Simulation summary

At the LDA level, a titanium substitutional on ytterbium in YbCo$_2$ [Fd$\bar{3}$m] (doped with 12.5% titanium) shows an electronic density of states near the Fermi level (within about 0.4 eV) of 3.065 states/eV per atom, a spin polarization ratio near the Fermi energy of -33.87 %, a total magnetization of the cell of 10.38 Bohr magnetons and a largest local magnetic moment (spin contribution) of 0.759 Bohr magnetons.
According to HSE06, a rubidium oxide(11$\bar{2}$0) slab [R$\bar{3}$m] (8.3 Å thin film) has a calculated VBM–CBM gap of 1.26 eV.
At the LDA level, a PtAg$_2$(10$\bar{1}$1) slab [P$\bar{3}$m1] (9.2 Å thin film) shows an electron work function of 4.95 eV.
According to HSE06, a Mg$_3$Pb$_4$Se$_7$(100) slab [C2/m] (8.3 Å thin film) has a calculated VBM–CBM gap of 1.24 eV.
According to r2SCAN+rVV10, a copper substitutional on nickel in Zr$_3$Ni [Cmcm] (substitution level 1/6) has an electronic density of states near the Fermi level (within about 0.4 eV) of 1.035 states/eV per atom.
According to HSE06, a (10-10) film of AuPd2InSn2 (about 12 Å thick (on the ordered crystal's own axes), with Bi for the outermost Sn) has an electron work function of 4.15 eV.
At the HSE06 level, an yttrium substitutional on tungsten in WAl$_5$ [P6$_3$22] (substitution level 1/8) shows an electronic density of states near the Fermi level (within about 0.4 eV) of 0.189 states/eV per atom.
According to TM, the (110) surface of Ta3Mo2Fe [P4/mmm] (8.9 Å film) has a calculated VBM–CBM gap of 0.00 eV.
At the r²SCAN level, a Ca$_6$Pt$_5$Au(001) slab [Immm] (7.3 Å thin film) (remark: doubtful) shows an electronic density of states near the Fermi level (within about 0.2 eV) of 0.259 states/eV per atom.
At the LDA level, a cotunnite lead chloride(001) slab [Pnma] (10.0 Å thin film) shows a VBM depth below vacuum of 7.05 eV.
According to PET-OMAD-S (machine-learned potential), a neutral tin vacancy (next to 1 Ge and 3 Sn) in ordered Sn$_{0.375}$Ge$_{0.375}$Si$_{0.25}$ [R3m] (supercell size: 32 atoms, reference: pure elements) has an E$_f$ of 0.03 eV.
At the PBEsol+SOC level, UAu2 [P6/mmm] (remark: not the ground state) shows an electronic density of states near the Fermi level (within about 0.2 eV) of 1.809 states/eV per atom, a largest local magnetic moment (spin contribution) of 1.910 Bohr magnetons and a magnitude of the largest atomic orbital magnetic moment of 1.319 Bohr magnetons. Measurements on it find an ordered moment of 1 μB (for U, 2 K, magnetometry and neutron diffraction).
At the r2SCAN+rVV10 level, PbCdSn$_2$S$_4$ [Pm] shows an a-axis lattice constant of 4.207 Å, a unit-cell edge length b of 4.036 Å and a unit-cell parameter c of 11.37 Å.
At the PBEsol level, a neutral Si vacancy (site 5 of 6) in SnSi3C2Ge2 [Pm] (32-atom cell) shows an electronic density of states near the Fermi level (within about 0.4 eV) of 0.209 states/eV per atom.
At the PET-OMat-S (machine-learned potential) level, RbCdSbCl$_6$ [P312] shows a second-order elastic constant C$_{44}$ of 5.11 GPa, a ν$_{VRH}$ of 0.332, an isotropic aggregate V$_P$ of 2.629 km s⁻¹, an aggregate shear-wave velocity V$_S$ of 1.317 km s⁻¹ and a Debye temperature derived from elastic moduli of 135.3 K.
At the MACE-MPA-0 (machine-learned potential) level, La2AuGe [P4/mmm] (remark: without LO-TO splitting) shows a highest Γ-point phonon frequency of 121 cm⁻¹.
At the HSE06 level, the (11-20) surface of Mo2GaC [R3m] (7.5 Å film) shows an electron work function of 3.88 eV.
According to HSE06, Ag substituting for In in rock-salt InN [Fm-3m] (1 in 16) has a calculated occupied-unoccupied gap of 0.000 eV.
According to r2SCAN+rVV10, LuCu$_2$O$_4$ [I4$_1$/a] has an electronic density of states near the Fermi level (within about 0.4 eV) of 0.242 states/eV per atom, a spin polarization ratio near the Fermi energy of 90.60 % and a largest local magnetic moment (spin contribution) of 0.343 Bohr magnetons.
At the r²SCAN level, Al2SeSTe [Cc] (remark: doubtful) shows an electron effective mass m* of 0.45 m₀.
According to r²SCAN, a neutral B interstitial in BaRh6Ge4 [P-6m2] (33-atom cell, from the pure elements) has an E$_f$ of 0.80 eV.
According to PBEsol, the (110) surface of Pd2GeSi [P4mm] (4.8 Å film) has a γ$_{surf}$ of 0.87 J/m2.
At the r²SCAN level, a neutral ruthenium vacancy in Y$_2$Ru$_3$Cu [R$\bar{3}$m] (cell size N$_{atoms}$ = 24) shows an average nearest-neighbor outward relaxation at the defect site of -0.008 Å and a largest displacement of a host atom of 0.067 Å.
At the PBEsol level, O substituting for B in FeNiB [Pnma] (1 in 8) shows an energy of substitution of 0.84 eV.